| crystal | space group | system | experiment | theory | remark | result |
|---|---|---|---|---|---|---|
| Cs2TlCl5 | I4mm | - | - | PET-OMAD-S (machine-learned potential) | - | bulk modulus 10 GPa |
| HfCu | Pmma | - | - | DFT (r2SCAN) | - | density 12.07 g/cm³; mean distance to the nearest neighbour 2.698 Å; lattice constant a 4.464 Å; lattice constant b 3.205 Å; lattice constant c 4.654 Å; mean distance from the Cu site to its 12 nearest neighbours 2.882 Å |
| TaVMoRu | P4mm | (100)-plane biaxial strain: +0.5% | - | DFT (r2SCAN) | - | lowest optical phonon at the zone centre (negative if imaginary) 125.9 cm⁻¹ |
| KC2N2Br | C2/m | - | - | DFT (r2SCAN) | - | calculated band gap 5.81 eV |
| BaSrPCl | R3m | - | - | PET-MAD-S 1.6 (machine-learned potential) | - | volume 32.8 Å³/atom |
| Zn3In2Se6 | R3 | - | - | DFT-PBEsol | - | mean electron mass 0.09 m_e |
| R-Nb2O5 | - | -1% [010] uniaxial strain | Nb2O5 (phase not stated): band gap 3.4 eV (n-type) | DFT-PBEsol | - | calculated band gap 2.22 eV |
| hexagonal Gd2O3 | P-3m1 | - | Gd2O3 (Ia-3): band gap 5.4 eV (at an unstated temperature) | TASK | - | calculated band gap 5.04 eV |
| PbAl2S4 | I422 | - | - | DFT (r2SCAN) | - | energy of formation -1.13 eV/atom |
| Mn3ZnO4 | P-43m | - | - | DFT-PBEsol | not the ground state | bulk modulus 133 GPa |
| L12 VIr3 | - | - | - | optB88-vdW | - | lowest optical phonon at the zone centre (negative if imaginary) 112.5 cm⁻¹ |
| HfNb2Si6 | C222 | - | - | AM05 | - | volume 14.7 Å³/atom |
| Ba2V3O9 | P2_1 | - | - | r2SCAN+rVV10 | - | net moment 0.07 μB/atom |
| Sb3AlNAs3 | Cm | - | - | hybrid DFT (HSE06) | doubtful: it relaxed to a cell whose proportions differ from the given one's by over 8%; without LO-TO splitting | top optical phonon 695 cm-1 |
| Ti3C2 | C2/m | - | - | hybrid DFT (HSE06) | - | calculated band gap 0.00 eV |
| La2In2Si3Ge | P3m1 | - | - | DFT (r2SCAN) | - | density of states within about 0.4 eV of the Fermi level 0.356 states/eV per atom; highest zone-centre vibration of the computed cell 298.3 cm⁻¹; energy of mixing from LaInSi2 and LaInGe2 in the P-3m1 structure 20.30 meV/atom |
| Cd5HgS4Se2 | P-3m1 | - | - | AM05 | doubtful | density of states within about 0.4 eV of the Fermi level 0.276 states/eV per atom |
| HfPt2Au | I4/mmm | +1% biaxial strain in the (001) plane | - | hybrid DFT (HSE06) | without LO-TO splitting | top optical phonon 148 cm-1 |
| K2SnCd2Te4 | C2/m | - | - | hybrid DFT (HSE06) | - | energy of formation -0.73 eV/atom |
| Hg2Be4S3Se3 | P3m1 | - | - | r2SCAN+D4 | - | hole mass (harmonic mean over directions) 0.695 m_e |
| Nb3CrC4 | Pm-3m | - | - | DFT (r2SCAN) | - | lowest optical phonon at the zone centre (negative if imaginary) 194.7 cm⁻¹ |
| TiSi4C5 | I-4 | - | - | PBEsol+DMFT | - | largest lasting moment of a d shell in the paramagnet 0.000 μB; largest instantaneous moment of a d shell 1.407 μB |
| Sr2RuGa | R3m | at 1.5 GPa | - | OFR2 | - | volume 30.4 Å³/atom |
| BaCu2GeSe4 | I222 | (001)-plane biaxial strain: +1.5% | - | r2SCAN+rVV10 | - | volume 25.8 Å³/atom |